Simulation summary

| Compound | Symmetry | Case | Method | Remark | Result | measured |
|---|---|---|---|---|---|---|
| Hf3ZrPd4Ge4 | Pm | -0.5% biaxial strain in the (001) plane | PET-OMat-S (machine-learned potential) | - | mean atomic volume 17 A^3/atom | - |
| trigonal Nb3CoNi2Si3 | P3m1 | -0.5% (0001) biaxial strain | PBEsol | - | energy difference ΔE with respect to the unstrained lattice 0.739 meV/atom; direction-averaged in-plane stress σ_ip (positive for tension) -1.368 GPa | - |
| tetragonal Hf2N | I41/amd | - | r2SCAN | - | formation enthalpy -1.4 eV/atom | - |
| tetragonal PdCu4 | P42/m | +2.4% biaxial strain parallel to (001), zero out-of-plane strain | v2-sregTM | - | N(E) within ~0.4 eV of E_F 0.325 states/eV per atom | - |
| rhombohedral TaTe2 | R-3m | - | HSE06+D3(BJ) | - | mean atomic volume 25 A^3/atom | TaTe2 (C2/m): volume = 26.32 Å³/atom (diffraction) |
| hexagonal Mn3Pb | P63/mmc | at p = 2 GPa | EV93 | - | net magnetization 2.7 μB/atom | - |
| Co2CuAl4 | I4/mmm | - | EAM (force field) | - | bulk elastic modulus 92 GPa | - |
| monoclinic CaNbVO6 | Cm | - | WC | doubtful | conduction-band effective mass 2.52 m₀ | - |
| tetragonal YZr4O10 | I4/m | +3% shear deformation between [110] and [001] | PET-OMat-S (machine-learned potential) | - | energy difference ΔE with respect to the unstrained lattice 1.667 meV/atom; shearing stress 1.554 GPa | - |
| orthorhombic Ta5CoRu5Pt | Imm2 | - | r2SCAN+rVV10 | - | N(E) within ~0.4 eV of E_F 0.712 states/eV per atom | - |
| tetragonal Fe7Co | I4/mmm | - | PBEsol | - | ρ_calc 8.542 g/cc; average nearest-neighbor distance ⟨d_NN⟩ 2.420 Å; a 3.953 Å; c-axis length 11.19 Å; average Co-site bond length (8 nearest neighbors) 2.420 Å | - |
| monoclinic NdSiO | C2/m | - | PBEsol | not the ground state | net magnetization 0.0 μB/atom | - |
| orthorhombic AgNaMnTe2 | F222 | - | SevenNet-l3i5 (machine-learned potential) | - | mean atomic volume 28 A^3/atom | - |
| monoclinic Ni6Au2SnPb11 | Pm | - | r2SCAN | - | formation enthalpy 0.0 eV/atom | - |
| cubic RuO2 | Pa-3 | - | MACE-MPA-0 (machine-learned potential) | - | longitudinal wave velocity of the polycrystalline aggregate 7.725 km/s; transverse sound velocity v_t of the polycrystalline aggregate 3.961 km/s; Debye temperature from elastic constants 612.6 K | RuO2 (P42/mnm): Debye temperature = 587 K (single crystal, calorimetric, T^3 term of specific heat) |
| hexagonal Ca2PdCuP2 | P-6m2 | - | SCAN | - | formation enthalpy -1.1 eV/atom | - |
| Zr2TiSe3Te3 | P3m1 | at 4.5 GPa | HSE06+D3(BJ) | - | N(E) within ~0.2 eV of E_F 0.175 states/eV per atom | - |
| hexagonal MoWS4 | P-6m2 | - | HSE06 | - | calculated minimum vertical band gap 1.950 eV; median optical transition energy E_med 4.718 eV | MoWS4 (alloy, P63/mmc): smallest direct gap = 1.92 eV (80 K, reflectance) |
| MoPt2 | Immm | at 12 GPa | MEAM (force field) | - | mean atomic volume 14 A^3/atom | MoPt2 (Immm) at ambient pressure: volume = 14.77 Å³/atom (diffraction) |
| triclinic Ti2VTe4 | P-1 | +1.6% (001) biaxial strain | r2SCAN | - | net magnetization 0.3 μB/atom | - |
| orthorhombic MgInF5 | Immm | - | HSE06 | - | lowest photon energy hν with α ≥ 10 μm⁻¹ 7.373 eV; reflectivity R(λ = 589 nm) 2.431 %; refractive index at 589 nm 1.369; extinction coefficient κ (λ = 589 nm) 0.000; refractive index at 193 nm 1.521; extinction coefficient κ (λ = 193 nm) 0.002 | - |
| tetragonal CI4 | I-42m | - | MS1 | - | calculated minimum vertical band gap 1.336 eV | - |
| orthorhombic Mg2CdY3Cu3 | Amm2 | -1.5% (001) biaxial strain | MS-PBEl | - | calculated electronic band gap 0.0 eV | - |
| tetragonal MnAlSn | P4/nmm | parallel magnetic moments | LDA | - | highest spin moment of any atom 1.532 Bohr magnetons | - |